First-principles data

Al2CuAgSe4 in I-42m, No. 121 / TASK / calculated band gap 1.99 eV
InV3O6 in C2/m / r²SCAN+rVV10 / calculated band gap 0.00 eV
Pb2Zr8C7 in R-3m, No. 166 / PBEsol / calculated band gap 0.00 eV
La3SiPI2 in P21/m, No. 11 / HSE06 / calculated band gap 0.13 eV
Mo3GaTe3 in P63/m, No. 176 / r2SCAN / calculated band gap 0.00 eV
Al2Ga5InN8 in I-4m2, No. 119 / r²SCAN+rVV10 / calculated band gap 2.19 eV
Li2HfCl6 (lithium hexachlorohafnate) in P-31m, No. 162 / HSE06+D3 / calculated band gap 5.07 eV
Ta3In2S6 in P-62m, No. 189 / r²SCAN+rVV10 / calculated band gap 0.00 eV
BaSe2 in P63/mmc / HSE06+D3 / calculated band gap 2.44 eV
BiBeO5P in P21/c, No. 14 / HSE06 / calculated band gap 4.06 eV
In2Sr9As6Te3 in Aem2, No. 39 / HSE06 / calculated band gap 1.49 eV
GdTiNbO6 (gadolinium titanium niobate) in Pna21, No. 33 / HSE06 / calculated band gap 5.14 eV
TaSnBaLiO6 in R3, No. 146 / r2SCAN / calculated band gap 4.29 eV
Al5Ba3KSiO12Te in P2, No. 3 / HSE06 / calculated band gap 3.44 eV
Ti5CN3 in R3, No. 146 / r2SCAN / calculated band gap 0.00 eV
MgK2SiTe2Se2 in P-421m, No. 113 / HSE06 / calculated band gap 2.54 eV
Sc3Sb5O12 in I-43m / HSE06 / calculated band gap 4.05 eV
CaSrBN2Cl in Pnma, No. 62 / HSE06 / calculated band gap 4.20 eV
half-Heusler MnIrSb in F-43m / r2SCAN / calculated band gap 0.00 eV
PdErSb in F-43m, No. 216 / HSE06 (remark: 4f levels left out) / calculated band gap 0.42 eV; vs experiment: band gap = 0.28 eV (polycrystal, Arrhenius slope of high-temperature resistivity)
CuMg14BS16 in Cm / r²SCANh / calculated band gap 2.96 eV
SrGd7Sc8HO15 in Cm / HSE06 / calculated band gap 0.80 eV
Sr2LaH5O in Imm2 / HSE06 / calculated band gap 2.69 eV
La4O4Se3 in Amm2 / HSE06 / calculated band gap 2.40 eV; vs experiment: band gap = 1.9 eV (powder, diffuse reflectance)
chalcopyrite zinc silicon diphosphide / HSE06 / calculated band gap 1.99 eV; vs experiment: band gap = 2.17 eV (chalcopyrite)
AlCsSb4Si2Se12 in P-42c, No. 112 / HSE06 / calculated band gap 2.41 eV
GeMoO4 in P2/c, No. 13 / r²SCAN+U / calculated band gap 1.46 eV
As2O3 in Pccn / HSE06 / calculated band gap 3.95 eV; vs experiment: As2O3 (monoclinic, P21/c): band gap = 4.0 eV
Cs2GeTe2S in C2/m, No. 12 / HSE06 / calculated band gap 2.36 eV
CaBaSiO4 in P212121, No. 19 / HSE06 / calculated band gap 6.77 eV
AlGaTe2 in R3m, No. 160 / HSE06+D3 / calculated band gap 1.01 eV
CmGa15As16 in I-43m / HSE06 / calculated band gap 1.27 eV